Simulation summary

## Sn3Se4Te2 (P3m1)
rVV10 results
c33: 22.32 GPa
c44: 7.06 GPa
Poisson's ratio (Voigt–Reuss–Hill average): 0.368

## TiTa (P21/m, monoclinic)
GGA-PBEsol results
remark: doubtful
electron-phonon coupling constant λ: 1.238
electron mean free path λ (300 K): 1.482 nm

## ordered Li3Sb0.25As0.75 (Pm-3m, cubic)
PET-OMat-S+D3(BJ) (machine-learned potential) results
Voigt–Reuss–Hill shear modulus: 36.48 GPa
aggregate Young's modulus Y (VRH): 85.46 GPa
maximum zone-centre phonon frequency ω_max of the modelled cell: 491.4 cm-1
energy of mixing ΔE_mix (reference states: Li3Sb and Li3As, both in space group Fm-3m): 10.53 meV per atom
Poisson's ratio (Voigt–Reuss–Hill average): 0.171
polycrystalline longitudinal elastic wave velocity vl: 5.337 km/s

## MoTaCN (P31m, trigonal)
HSE results
N(E) within ~0.4 eV of EF: 0.124 states/eV per atom

## Mg4ZnS2Te2Se (Cm)
GGA-PBEsol results
ΔEf: -1.01 eV atom⁻¹

## double perovskite Ba2ScSbO6, +2.25% (001) biaxial strain, out-of-plane dimension fixed
r²SCAN results
elastic strain energy: 15.07 meV per atom
average of the two in-plane principal stresses (tension taken as positive): 7.241 GPa

## InGa6Sb7 (I-4m2, tetragonal)
GGA-PBEsol results
lowest zone-center optical phonon frequency (negative if imaginary): 31.80 cm-1
directionally averaged lattice thermal conductivity κL at 300 K: 13.22 W m⁻¹ K⁻¹
in-plane (⊥ c) lattice thermal conductivity at 300 K: 15.44 W m⁻¹ K⁻¹
κl,avg (300 K, no isotope scattering): 13.40 W m⁻¹ K⁻¹

## AgAlCl3Br (P1, triclinic)
LDA results
ΔEf: -1.31 eV atom⁻¹

## NaLi2AsBr6 (R-3, rhombohedral)
B1WC results
calculated min. direct gap: 4.157 eV

## YInO3 (Pnma), -1.5% biaxial strain in the (001) plane
r²SCAN results
calculated VBM–CBM gap: 3.54 eV
observed: unstrained YInO3 (P63cm): band gap = 3.8 eV (powder, diffuse reflectance edge)

## LiHg2AlSe4 (I-4, tetragonal)
LDA results
volume: 24.7 A^3/atom

## Cu2NiSiO4 (P2/m, monoclinic), uniaxial strain ∥ [001]: +1.6%, transverse dimensions constant
PBEsol+DMFT results
maximum long-time d-shell magnetic moment in the paramagnetic phase: 1.870 Bohr magnetons
max. instantaneous d moment: 1.907 Bohr magnetons

## Rb2NbSeCl5 (I4mm), at 2 GPa
r²SCAN results
static relative permittivity: 7.1

## FeGa (Cmcm, orthorhombic)
PBEsol+SOC results
remark: not the ground state
calculated VBM–CBM gap: 0.00 eV

## ordered LiAgSe0.5S0.5 (Pm, monoclinic)
vdW-DF-C09 results
energy of mixing ΔE_mix (reference states: LiAgS and LiAgSe, both in space group Pmn21): 3.052 meV per atom

## HgMoO4 (C2/c, monoclinic), ε_[100] = +1.6%, uniaxial
GGA-PBEsol results
lowest zone-center optical phonon frequency (negative if imaginary): 61.34 cm-1
mean clamped-ion dielectric constant: 5.628
mean long-wavelength refractive index: 2.372